Computed values

1. O3ScY in R-3c: DFT-PBE computed smallest direct gap 3.773 eV
2. Cl8HfZr in P2: PBE+D3(BJ) formation energy -1.9 eV/atom
3. Pd2SeTe in P-6m2, on the lattice of Cu2TeSe: DFT-PBEsol mean distance to the nearest neighbour 2.447 Å, mean distance from the Pd site to its first shell of neighbours 2.461 Å
4. CMnNa3O7P in P21/m, -1.6% uniaxial strain along [010]: DFT-PBEsol volume 12 Å³/atom; vs expt.: unstrained CMnNa3O7P (P21/m): volume = 12.01 Å³/atom (300 K, diffraction)
5. TiO2 in Fd-3m, at 4.5 GPa: hybrid DFT (HSE06) computed band gap 4.9 eV; vs expt.: TiO2 (TiO2(B)): band gap = 3.0 eV (n-type)
6. N2NbTi in P321: DFT (r2SCAN) density of states within about 0.4 eV of the Fermi level 0.388 states/eV per atom
7. MoTe4W in P-3m1: rev-vdW-DF2 volume 25 Å³/atom
8. Sc2O2Se in I4/mmm, at 10 GPa: DFT-PBEsol lattice constant a 3.502 Å, lattice constant c 10.84 Å, density 5.020 g/cm³, mean distance to the nearest neighbour 2.221 Å, shortest distance from Sc to its first shell of neighbours 2.027 Å, longest distance from Sc to its first shell of neighbours 2.027 Å
9. BO4V in I-4, at 6 GPa: DFT (r2SCAN) change in volume -21.09 %
10. monoclinic InSe: DFT (LDA) computed band gap 0.5 eV; vs expt.: InSe (phase not stated): band gap = 1.26 eV
11. Zr10SiAsSb6 in P-31m: DFT (r2SCAN) volume 21 Å³/atom
12. InO4Ta in Cmmm, +2% biaxial strain in the (100) plane, other dimensions held: DFT (r2SCAN) computed smallest direct gap 2.857 eV
13. Ir2Mn2SiSn in Pmn21, -2% biaxial strain in the (001) plane: DFT-PBE longest distance from Sn to its first shell of neighbours 2.923 Å, strain normal to the (001) plane 2.158 %
14. InN4Sc3 in R-3m, -0.8% biaxial strain in the (0001) plane: DFT-PBE strain normal to the (0001) plane 0.380 %
15. GaAlAsSb in R3m: DFT-PBE (remark: doubtful) elastic constant C44 28.41 GPa, Poisson's ratio (Hill average) 0.258, Vickers hardness (empirical estimate) 4.565 GPa, longitudinal speed of sound in a polycrystal 4.533 km/s, transverse speed of sound in a polycrystal 2.590 km/s, elastic Debye temperature 285.5 K
16. wurtzite GaAs in P63mc: DFT-PBE volume 24 Å³/atom; vs expt.: GaAs (F-43m): volume = 22.59 Å³/atom (diffraction)
17. antiperovskite InLa3N in Pm-3m: DFT (r2SCAN) (remark: doubtful: it includes the strain energy of another functional's geometry) formation energy -1.1 eV/atom
18. CuIr in P-6m2: DFT (r2SCAN) formation energy 0.1 eV/atom
19. Al4CoNi3 in R-3m, +1.5% biaxial strain in the (0001) plane: DFT-PBE volume 12 Å³/atom
20. CdGeMgO6Si in R3, +3% biaxial strain in the (0001) plane: DFT (r2SCAN) computed smallest direct gap 3.517 eV
21. O6SeW in Cmm2, on the lattice of WMoO6: hybrid DFT (HSE06) computed band gap 0.9 eV
22. SnSiO4 in C2, at 2 GPa: DFT-PBEsol lattice constant a 5.013 Å, lattice constant b 9.145 Å, lattice constant c 8.510 Å, density 3.589 g/cm³, mean distance to the nearest neighbour 1.701 Å, shortest distance from O to its first shell of neighbours 1.622 Å
23. NbS4W in P-6m2: DFT-PBE density of states within about 0.2 eV of the Fermi level 0.421 states/eV per atom
24. SnHf2SiO8 in Immm: DFT-PBE computed smallest direct gap 2.049 eV
25. Co4MoTi in P-6m2: SevenNet-l3i5 (machine-learned potential) lowest optical phonon at the zone centre (negative if imaginary) 43.02 cm⁻¹
26. CoCuIn in P63/mmc: PW91 density of states within about 0.2 eV of the Fermi level 0.609 states/eV per atom, spin polarisation near the Fermi level -35.20 %, largest spin moment on one atom 1.162 μB
27. ScCu2InO4 in C2/m: B3LYP computed band gap 3.1 eV
28. S3Sb2 in R-3m: PET-MAD-S 1.6+D3(BJ) (machine-learned potential) (remark: without LO-TO splitting) highest zone-center phonon frequency 293 cm-1
29. Al3N7Sc2Y2 in R-3m: DFT-PBEsol (remark: doubtful: the gap is so narrow that the bands may be inverted) hole mass (harmonic mean over directions) 0.404 m_e
30. LuNbP2I2 in Pm: MACE-MPA-0+D3(BJ) (machine-learned potential) volume 28 Å³/atom
31. alpha-Si3N4 in P31c, +2.4% biaxial strain in the (10-10) plane: RPBE mean electron effective mass 0.79 m_e; vs expt.: Si3N4 (amorphous): electron mass = 0.5 m_e (film, approximate value)
32. Ga2SSe, sheet: DFT-PBE formation energy -0.6 eV/atom